| crystal | symmetry | theory | remark | result | measured |
|---|---|---|---|---|---|
| Pd7GaAs2 | I4/mmm | MACE-MPA-0 (machine-learned potential) | - | elastic tensor component C44 53.89 GPa; Poisson's ratio ν_H in the Hill approximation 0.358; longitudinal wave speed c_L in a polycrystal 4.435 km s⁻¹; shear sound speed (polycrystalline) 2.085 km s⁻¹; elastic-constant Debye temperature T_D 275.7 K | - |
| Co₃Pt | I4/mmm, #139 | MEAM (force field) | - | elastic tensor component C44 92.03 GPa; Poisson's ratio ν_H in the Hill approximation 0.334; longitudinal wave speed c_L in a polycrystal 5.079 km s⁻¹; shear sound speed (polycrystalline) 2.534 km s⁻¹; elastic-constant Debye temperature T_D 364.4 K | - |
| AgGaS₂ | P3m1, #156 | r2SCAN | - | elastic tensor component C44 14.61 GPa; Poisson's ratio ν_H in the Hill approximation 0.384; longitudinal wave speed c_L in a polycrystal 4.534 km s⁻¹; shear sound speed (polycrystalline) 1.970 km s⁻¹; elastic-constant Debye temperature T_D 249.0 K | AgGaS2 (I-42d): Poisson's ratio = 0.37, Debye temperature = 255 K |
| CsSrTeF | P4/nmm | vdW-DF3-opt2 | - | elastic tensor component C44 7.57 GPa; highest Gamma-point phonon wavenumber of the calculated cell 238.5 cm⁻¹; Poisson's ratio ν_H in the Hill approximation 0.337; longitudinal wave speed c_L in a polycrystal 2.896 km s⁻¹; shear sound speed (polycrystalline) 1.436 km s⁻¹; elastic-constant Debye temperature T_D 153.1 K | - |
| BSi₂P | I-42d, #122 | SevenNet-l3i5 (machine-learned potential) | - | elastic tensor component C44 58.13 GPa; Poisson's ratio ν_H in the Hill approximation 0.296; H_V (empirical estimate) 7.014 GPa; longitudinal wave speed c_L in a polycrystal 7.874 km s⁻¹; shear sound speed (polycrystalline) 4.238 km s⁻¹; elastic-constant Debye temperature T_D 562.3 K | - |
| Mo₂Pd₃ | I4/mmm, #139 | MEAM (force field) | doubtful: it relaxed to a cell whose proportions differ from the given one's by over 8% | elastic tensor component C44 114.4 GPa; Poisson's ratio ν_H in the Hill approximation 0.377; longitudinal wave speed c_L in a polycrystal 5.277 km s⁻¹; shear sound speed (polycrystalline) 2.344 km s⁻¹; elastic-constant Debye temperature T_D 319.5 K | - |
| YTaN₂ | R-3m, #166 | PET-OMat-S (machine-learned potential) | - | elastic tensor component C44 167.2 GPa; Poisson's ratio ν_H in the Hill approximation 0.249; longitudinal wave speed c_L in a polycrystal 6.398 km s⁻¹; shear sound speed (polycrystalline) 3.700 km s⁻¹; elastic-constant Debye temperature T_D 530.0 K | - |
| Mo₂Ru₃Ni | P3m1, #156 | PET-OMat-S (machine-learned potential) | - | elastic tensor component C44 106.8 GPa; Poisson's ratio ν_H in the Hill approximation 0.323; longitudinal wave speed c_L in a polycrystal 5.912 km s⁻¹; shear sound speed (polycrystalline) 3.021 km s⁻¹; elastic-constant Debye temperature T_D 417.9 K | - |